B3LYP gives GdSc4In3O12 (P3m1) a magnetic moment per atom of 0.35 μ_B/atom. WC predicts that Fe6SnGe2Si3 (P3m1) has a magnetic moment per atom of 0.53 μ_B/atom. r2SCAN+D3(BJ) predicts that a 2D sheet of NaTiWO4 (P3m1) (1 layer thick) has a magnetic moment per atom of 0.09 μ_B/atom. PBEsol predicts that a (110)-oriented surface of L10 FeNi (film 7.0 angstroms in thickness) has a magnetic moment per atom of 1.70 μ_B/atom. PBE predicts that PdNiAu2 (P4/mmm) has a magnetic moment per atom of 0.13 μ_B/atom. HSE06 gives rock-salt EuO a magnetic moment per atom of 3.50 μ_B/atom. In experiments on it, the saturation moment per atom is 3.5 μB (NaCl type, 0 K). AM05 gives the (001) surface of alpha-Sr2VO4 (I4/mmm) (18.9 Å film) a magnetic moment per atom of 0.11 μ_B/atom. r2SCAN predicts that EuAg3Au2 (Cmmm) has a magnetic moment per atom of 1.20 μ_B/atom. LDA gives TiRhCl6 (C2) a magnetic moment per atom of 0.12 μ_B/atom. RPBE predicts that a thin film exposing the (10-10) face of MnPdGe (approximately 10 Å thick, with Pt on the outermost Pd sites) has a magnetic moment per atom of 1.21 μ_B/atom. PBEsol gives a (10-10)-oriented surface of hcp Ni (P6_3/mmc) (film 8.5 angstroms in thickness) a magnetic moment per atom of 0.64 μ_B/atom. PBEsol gives the (110) surface of CoCuAl (F-43m) (3.9 Å film) a magnetic moment per atom of 0.24 μ_B/atom. WC gives La4CuNiO8 (Cmmm) a magnetic moment per atom of 0.05 μ_B/atom. PBEsol predicts that a (001) film of PtAl (about 7 Å thick, with Ni for the outermost Al) has a magnetic moment per atom of 0.04 μ_B/atom. PBE gives a (010)-oriented surface of CrZn2Te3 (Imm2) (film 13.2 angstroms in thickness) a magnetic moment per atom of 0.67 μ_B/atom. PBE predicts that the (110) surface of L10 MnGa (P4/mmm) (7.6 Å film) has a magnetic moment per atom of 1.30 μ_B/atom. PBE gives a (110)-oriented surface of Ru2FeSi (Fm-3m) (film 6.3 angstroms in thickness) a magnetic moment per atom of 0.88 μ_B/atom. RPBE gives Co3Al (Pm-3m) a magnetic moment per atom of 0.95 μ_B/atom. PBE gives Fe7Co5Pt2 (Cmmm) a magnetic moment per atom of 2.09 μ_B/atom. PBEsol gives Mn2CoNi (P4/mmm) a magnetic moment per atom of 2.18 μ_B/atom. r2SCAN predicts that Cs2MnS2 (Ibam) has a magnetic moment per atom of 1.00 μ_B/atom. mBJ predicts that MgFeF4 (Cmmm) has a magnetic moment per atom of 0.67 μ_B/atom. r2SCAN predicts that Bi2MnFeO6 (R3) has a magnetic moment per atom of 0.75 μ_B/atom. PBE predicts that a (11-20)-oriented surface of GdAgS2 (R3m) (film 4.4 angstroms in thickness) has a magnetic moment per atom of 1.75 μ_B/atom. LDA predicts that the (110) surface of MnZn (Pm-3m) (6.2 Å film) has a magnetic moment per atom of 1.58 μ_B/atom. PBEsol gives EuGa4 (I4/mmm) a magnetic moment per atom of 1.38 μ_B/atom. Measurements on EuGa4 (I4/mmm) find a saturation moment per atom of 1.4 μB (BaAl4-type tetragonal, single crystal, in a saturating field, 2 K, isothermal magnetisation). PBE predicts that a thin film exposing the (11-20) face of MoN (approximately 7 Å thick, with Ti on the outermost Mo sites) has a magnetic moment per atom of 0.08 μ_B/atom. r2SCAN gives a (110)-oriented surface of β-NiMn (film 8.3 angstroms in thickness) a magnetic moment per atom of 2.33 μ_B/atom. PBE predicts that Cr2Ti2HfZrN6 (C2) has a magnetic moment per atom of 0.35 μ_B/atom. revPBE gives the (111) surface of CoCu3 (Pm-3m) (4.1 Å film) a magnetic moment per atom of 0.45 μ_B/atom. PBE predicts that a (110)-oriented surface of CoCuAl2 (P4/mmm) (film 12.2 angstroms in thickness) has a magnetic moment per atom of 0.10 μ_B/atom. LDA (VWN) gives a (100)-oriented surface of CoFe (Cmmm) (film 5.6 angstroms in thickness) a magnetic moment per atom of 2.23 μ_B/atom.